Simulation summary

Within MACE-MPA-0+D3(BJ) (machine-learned potential), Y3Sc4N7 (R-3m, #166) (R-3m chemical order, 29% hetero-pairs) is found to have a formation energy of -1.97 eV atom⁻¹.
Within LDA, NiMgZn2 (P4/mmm) (remark: doubtful: it includes the strain energy of another functional's geometry) is found to have a formation energy of -0.13 eV atom⁻¹.
HfCrW (Imma) was studied in SevenNet-0 (machine-learned potential), where its formation energy equals -0.24 eV atom⁻¹.
Within PBEsol, GeSn4C (Cm, #8) is found to have a formation energy of 0.40 eV atom⁻¹.
InScO3 (C2/m, #12) was studied in PBE (remark: doubtful: it includes the strain energy of another functional's geometry), where its formation energy equals -2.45 eV atom⁻¹.
Measurements on RuTi (Pm-3m) find a formation enthalpy of -154 kJ/mol, or -0.798 eV per atom (by calorimetry). B2 RuTi (Pm-3m, #221) was studied in PET-OMAD-S (machine-learned potential), where its formation energy equals -0.75 eV atom⁻¹.
Within PET-OMat-S (machine-learned potential), Co2PtNiSi4 (Pm, #6) is found to have a formation energy of -0.54 eV atom⁻¹.
When SiO2 (amorphous, vitreous) is measured, the formation enthalpy is -903.49 kJ/mol, or -3.1213 eV/atom (298 K). silica (SiO2) (P1, #1) was studied in BLYP+D4, where its formation energy equals -2.86 eV atom⁻¹.
AgSbCl4 (P-1, #2) was studied in PBE+D3(BJ), where its formation energy equals -0.59 eV atom⁻¹.
Within PBEsol, ordered ScIn0.5Ga0.5O3 (P-6m2, #187) is found to have a formation energy of -2.61 eV atom⁻¹.
Within RPBE, B2Te5 (I4/m, #87) is found to have a formation energy of 0.17 eV atom⁻¹.
Sb4OSe4Te (Cm, #8) was studied in SevenNet-0+D3(BJ) (machine-learned potential), where its formation energy equals -0.34 eV atom⁻¹.
MgTiSe3 (Cm) was studied in MACE-MPA-0 (machine-learned potential), where its formation energy equals -1.05 eV atom⁻¹.
Ta2NbP3 (P-6m2, #187) was studied in PET-OMAD-S (machine-learned potential), where its formation energy equals -1.04 eV atom⁻¹.
LuYCu6 (R-3m, #166) was studied in PBEsol, where its formation energy equals -0.15 eV atom⁻¹.
ordered Hf0.5Ti0.5NbSi4 (Imm2, #44) was studied in PBE (remark: doubtful: it includes the strain energy of another functional's geometry), where its formation energy equals -0.46 eV atom⁻¹.
Within PBE, Sr2HfNbO6 (P4/mmm, #123) (remark: doubtful: it includes the strain energy of another functional's geometry) is found to have a formation energy of -3.10 eV atom⁻¹.
Within PBE+D3(BJ), La4BiSb3 (Pm-3m, #221) is found to have a formation energy of -1.23 eV atom⁻¹.
Within LDA, PbCdSeTe (R3m, #160) is found to have a formation energy of -0.38 eV atom⁻¹.
Within PET-OMAD-S (machine-learned potential), WNbSi4 (Cmme) is found to have a formation energy of -0.50 eV atom⁻¹.
Within PBE, ordered Mg0.5Hg0.5S (P4/mmm, #123) is found to have a formation energy of -0.66 eV atom⁻¹.
In the lab, AuCl (I41/amd) shows a formation enthalpy of -34.7 kJ/mol, or -0.18 eV/atom (298.15 K). Within optB88-vdW, gold(I) chloride (AuCl) (I4/mmm, #139) is found to have a formation energy of -0.05 eV atom⁻¹.
CdBiS2Br (C2/m) was studied in r2SCAN+D3(BJ) (remark: doubtful: it includes the strain energy of another functional's geometry), where its formation energy equals -0.81 eV atom⁻¹.
Within LDA, antifluorite dirhodium phosphide is found to have a formation energy of -0.78 eV atom⁻¹.